DFT results

* AgCuMgSnTe4 (space group I-4, tetragonal), -1% uniaxial strain along [001]: evGW0@r²SCAN computed smallest direct gap 0.661 eV
* wurtzite-derived beryllium silicon nitride, +1.6% biaxial strain in the (001) plane, other dimensions held: GW (G0W0 from r²SCAN) computed smallest direct gap 7.215 eV
* Mg2Pb4Se5Te (space group P3m1): evGW0@r²SCAN computed smallest direct gap 1.986 eV
* calcium pyrotantalate (space group P-1, triclinic): PBEsol+U computed smallest direct gap 4.226 eV
* ordered Mg0.5Cd0.5S (space group P-4m2, tetragonal), -2.4% biaxial strain in the (001) plane: B3LYP computed smallest direct gap 3.436 eV
* KNaAg2Te2 (space group P-3m1): r²SCANh computed smallest direct gap 1.445 eV
* Mg2Si2P3Sb (space group C2, monoclinic): DD-r²SCANH computed smallest direct gap 1.793 eV
* NaLiTe (space group F-43m, cubic): SCAN0 computed smallest direct gap 4.258 eV
* RbScGeCl6 (space group P312, trigonal), -0.75% biaxial strain in the (10-10) plane: DSH computed smallest direct gap 6.319 eV
* BaZnTe2O7 (space group Ama2, orthorhombic), -2% biaxial strain in the (001) plane: GGA-PBEsol computed smallest direct gap 1.903 eV
* InGa4P2As3 (space group R3m, rhombohedral), +1.2% biaxial strain in the (0001) plane: r²SCANh computed smallest direct gap 1.428 eV, energy relative to the unstrained cell 3.475 meV/atom, mean in-plane stress, positive in tension 2.003 GPa
* In3GaP3As (space group Pm, monoclinic), at 2 GPa: HSE06 computed smallest direct gap 1.360 eV
* Ca2AuN (space group R-3m, rhombohedral): GGA-PBEsol computed smallest direct gap 0.625 eV
* InBiS3 (space group Cmc21, orthorhombic): optB88-vdW computed smallest direct gap 1.490 eV [experimental value: InBiS3 (Pnma): band gap 1.3 eV (film, 500 nm, optical absorption)]
* CdZn3Sn2O8 (space group R-3m): HSE06 computed smallest direct gap 2.002 eV
* K3ClBr2 (space group P-3m1), at 2 GPa: r²SCAN+D4 computed smallest direct gap 5.476 eV
* HgZn3SeTe3 (space group R3m, rhombohedral): evGW0@r²SCAN computed smallest direct gap 0.817 eV
* Ag3SbO4 (space group P-43n, cubic), -1% uniaxial strain along [110]: HSE12 (remark: doubtful) computed smallest direct gap 1.312 eV
* Ba4Ge3O10 (space group I4/mmm, tetragonal), +0.75% uniaxial strain along [110]: HSE06 computed smallest direct gap 2.235 eV, energy relative to the unstrained cell 0.583 meV/atom, uniaxial stress, positive in tension 1.889 GPa
* Pb4SSe2Te (space group R3m), +1.5% biaxial strain in the (11-20) plane: HSE06 computed smallest direct gap 1.057 eV, energy relative to the unstrained cell 2.903 meV/atom, mean in-plane stress, positive in tension 0.947 GPa
* Ga4AlAs5 (space group R3m), on the lattice of Ga4AlP5: DD-r²SCANH computed smallest direct gap 2.425 eV [experimental value: Al0.2Ga0.8As (alloy, F-43m): band gap 1.76 eV (film, low temperature, -400 mV bias, photocurrent onset)]
* ZrTi2SiO8 (space group Cmmm, orthorhombic): PBEsol0 computed smallest direct gap 4.218 eV
* silver(I) metaphosphate (space group C2/m, monoclinic): r²SCAN computed smallest direct gap 1.111 eV
* ilmenite-type ZnTiO3 (space group R-3), +1.5% uniaxial strain along [0001]: B3LYP computed smallest direct gap 5.027 eV [experimental value: unstrained ZnTiO3 (R-3): band gap 3.06 eV]